## orthorhombic Pb2Zr in Fddd, no. 70
SevenNet-l3i5 (machine-learned potential) results
E_form: -0.14 eV/atom

## tetragonal Mn3Ge in I4/mmm, no. 139
r2SCAN meta-GGA results
E_form: -0.17 eV/atom

## rhombohedral BeHgS2 in R3m, no. 160
r2SCAN meta-GGA results
E_form: -0.56 eV/atom

## cubic AgBGe4N4 in P-43m, no. 215
PBEsol+D3(BJ) results
E_form: 1.57 eV/atom

## rhombohedral VSb3Se8 in R-3m, no. 166
vdW-DF results
remark: doubtful: it includes the strain energy of another functional's geometry
E_form: -0.22 eV/atom

## trigonal SnCuAg2 in P3m1, no. 156
r2SCAN meta-GGA results
E_form: 0.21 eV/atom

## monoclinic VNbZr2O8F2 in Cm, no. 8
r2SCAN meta-GGA results
E_form: -3.27 eV/atom

## D022 Pt3V in I4/mmm, no. 139
r2SCAN+rVV10 results
E_form: -0.51 eV/atom
observed: formation enthalpy -110 kJ/mol (direct synthesis calorimetry at 1473 K)

## orthorhombic Al5NPAs3 in Imm2, no. 44
MACE-MPA-0 (machine-learned potential) results
E_form: -0.52 eV/atom

## monoclinic NiAgI4 in C2, no. 5
PET-OMat-S (machine-learned potential) results
remark: doubtful
E_form: -0.23 eV/atom

## tetragonal AlZn2Cu5 in I4/mmm, no. 139
DFT-LDA results
E_form: -0.15 eV/atom

## trigonal Ru7Ti5 in P-3m1, no. 164
r2SCAN meta-GGA results
remark: doubtful: it includes the strain energy of another functional's geometry
E_form: -0.31 eV/atom

## trigonal Pb2TeSe6 in P-31m, no. 162
DFT-LDA results
remark: doubtful: it includes the strain energy of another functional's geometry
E_form: -0.09 eV/atom

## triclinic ordered MgS0.5Te0.5 in P1, no. 1
HSE06 hybrid DFT results
E_form: -1.24 eV/atom

## rhombohedral ZnCu2Pt2 in R-3m, no. 166
r2SCAN meta-GGA results
E_form: -0.11 eV/atom

## Mg3GaSn4 in Pmmm
SevenNet-l3i5 (machine-learned potential) results
E_form: -0.07 eV/atom